Simulation summary

* monoclinic NbNi (P21/m): HSE06 cell volume per atom 14 Å^3/atom
* Zn2La2CuAgP4 (Cm): r2SCAN+rVV10 electron effective mass m* 0.32 mₑ
* CsLiZnTe2 (I-4m2): PET-OMat-S (machine-learned potential) formation energy -0.9 eV/atom
* Cu3AsS4 (P-43m): WC near-Fermi-level density of states (DOS, window half-width ≈ 0.2 eV) 0.319 states/eV per atom
* Cs2InCl5 (I4mm): PET-OMAD-S (machine-learned potential) bulk modulus B 10 GPa
* monoclinic WKCsO2F4 (Cm), (001) in-plane biaxial strain of +3%, no out-of-plane cell relaxation: PBEsol calculated lowest direct band-gap energy E_dir 3.059 eV
* monoclinic ZnZr2 (C2/m): PET-OMat-S (machine-learned potential) formation energy -0.2 eV/atom
* tetragonal ordered Mg0.5Hg0.5Se (I-42d): PBEsol (remark: without LO-TO splitting) highest optical phonon frequency at Γ 284 cm^-1
* cubic Zn2Si (Fm-3m): HSE06 cell volume per atom 17 Å^3/atom
* tetragonal Al4Ti2Zr (I4/mmm): PBEsol single-crystal elastic constant C33 196.0 GPa, single-crystal elastic constant C44 79.18 GPa, isotropic Poisson ratio (VRH) 0.232, polycrystalline P-wave velocity 7.259 km s⁻¹, polycrystalline transverse sound velocity 4.290 km s⁻¹, ΘD (elastic) 551.4 K
* orthorhombic Y2BC3 (Imm2): vdW-DF-cx near-Fermi-level density of states (DOS, window half-width ≈ 0.4 eV) 0.255 states/eV per atom
* Rb2HfFBr5 (I4mm): r²SCAN (remark: doubtful) electron effective mass m* 1.56 mₑ
* tetragonal ordered Mg0.5Zn0.5O (P4/nmm): HSE06 calculated electronic band gap 3.7 eV; vs experimental value: Mg0.5Zn0.5O (alloy, P63mc): band gap = 4.5 eV (film)
* Y3ScS4 (Pm-3m): LDA near-Fermi-level density of states (DOS, window half-width ≈ 0.4 eV) 0.499 states/eV per atom
* hexagonal Zr3TaC2N2 (P-6m2): r²SCAN ρab (phonon-limited, 300 K) 55.58 μΩ·cm, phonon-induced electrical resistivity in the c direction at 300 K 48.15 μΩ·cm, λep 0.866, electron mean free path λ (300 K) 3.999 nm
* tetragonal Pd5Rh (P4/mmm), -3% (100) biaxial strain: rev-vdW-DF2 cell volume per atom 14 Å^3/atom